1. IrRu (#129): DFT-r2SCAN bulk modulus 359 GPa
2. Mn2RuCu (P4/mmm): DFT-r2SCAN bulk modulus 150 GPa
3. SnPbK2Br2Cl4 (#11): r²SCAN+rVV10 bulk modulus 25 GPa
4. RuB (#187): DFT-r2SCAN bulk modulus 326 GPa [experiment: bulk modulus 261 GPa (powder)]